First-principles data

1. orthorhombic La₃GaOS₅ [#62]: HSEsol calculated bandgap energy 1.85 eV; vs measured: band gap = 2.3 eV (diffuse reflectance)
2. cubic Ti₇MoN₈ [#225]: r2SCAN+rVV10 shear modulus 195 GPa, Young modulus 484 GPa
3. orthorhombic ZrVFe (010) [#38]: DFT (r2SCAN) WF 3.81 eV
4. orthorhombic Y₂AsO [#59]: DFT (r2SCAN) shear modulus 51 GPa, Young modulus 129 GPa
5. UNi4Zn [F-43m], (110) surface: DFT (r2SCAN) meta-GGA (r2SCAN) adsorption energy for *O -1.56 eV, meta-GGA (r2SCAN) adsorption energy for *C 1.58 eV, E_ads(C) − E_ads(O) (r2SCAN) 3.142 eV
6. Pt3Bi4Te2 [P31m]: optB86b-vdW magnetic moment per atom 0.00 μB/atom
7. triclinic Na₄SiO₄ [#2]: G₀W₀@r2SCAN calculated direct bandgap Eg,dir (G0W0 with SOC) 6.85 eV, calculated minimum direct gap minus fundamental gap from G0W0 with spin-orbit coupling 0.09 eV
8. rhombohedral Pd₃Se₂ (101̄1) [#155]: RPBE adsorption energy of atomic hydrogen at the GGA-RPBE level 0.31 eV, RPBE Ead(OH) 1.12 eV, difference in adsorption energy (H minus OH) calculated with the RPBE functional -0.82 eV
9. trigonal Y₃AsS₂ (011̄2) [#164]: DFT (r2SCAN) (remark: on (01−12), O next to Y, H to As and Y) Ea(H₂O* dissociation, r2SCAN) 0.81 eV, DFT-r2SCAN transition-state energy for bond cleavage in H₂O -0.045 eV
10. hexagonal Sm₃Hg₅In [#193]: DFT (r2SCAN) ΔHf -0.56 eV per atom
11. monoclinic Ba₂Ru₃O₁₀ [#12]: DFT (r2SCAN) largest atom-resolved magnetic moment 1.44 Bohr magnetons, magnetic polarization J 0.00 T, energy gain of the FM state over the most stable alternative spin configuration -90 meV per magnetic atom
12. cubic RbPrB₁₂ [#225]: DFT (r2SCAN) crystallographic density Dx 3.99 g/cm^3, formation energy with respect to competing phases -78 meV atom⁻¹, density of states at the Fermi energy 0.05 per eV per atom
13. orthorhombic Ag₂GeSe₂S (100) [#36]: DFT (r2SCAN) surface energy σ 0.13 J m-2
14. monoclinic Ca₂Fe₇O₁₁ [#12]: r2SCAN+U+rVV10 ΔHf -1.98 eV per atom
15. rhombohedral AuScS₂ (011̄2) [#166]: r2SCAN+rVV10 ionization energy 5.90 eV
16. AgInTe2 [I-42d], (110) surface: band alignment (HSE06, as a correction to r2SCAN+rVV10) HSE06 driving force for photocatalytic H₂ evolution at pH 7 -0.44 eV, depth of the valence band edge below the water oxidation level at pH 7 with the HSE06 hybrid functional 0.19 eV, lower of the HER and OER driving forces at pH 7 for the most stable facet (HSE06) -0.44 eV
17. tetragonal AgAl₃As₂Se₂ [#115]: r2SCAN+rVV10 crystallographic density Dx 4.38 g/cm^3, formation energy with respect to competing phases 27 meV atom⁻¹, cohesive energy Ec 3.88 eV per atom
18. rhombohedral PbMgF₆ [#148]: DFT (r2SCAN) crystallographic density Dx 5.22 g/cm^3, formation energy with respect to competing phases -34 meV atom⁻¹, cohesive energy Ec 3.98 eV per atom
19. monoclinic Sr₄Nb₅O₁₅ (201̄) [#12]: DFT (r2SCAN) WF 3.16 eV
20. Sc5SiSe5 [C2/m], neutral Se vacancy: DFT (r2SCAN) vacancy-induced Δμ_tot 0.00 Bohr magnetons
21. monoclinic Sr₂(O₂)F₂ [#12], K dopant on a Sr site: r2SCAN+rVV10, against HSE06's band edges acceptor ionization energy 1.99 eV, depth of the defect's deepest level from the nearer band edge 1.99 eV
22. tetragonal MoRh₁₈Zn₁₀B₈ [#127]: DFT (r2SCAN) magnetic moment per atom 0.00 μB/atom
23. tetragonal Sc₂Ni₂Sn (201) [#127], NSP calculation: DFT (r2SCAN) WF 3.82 eV
24. monoclinic Li₃GdBr₆ [#5]: r2SCAN+rVV10 B0 20 GPa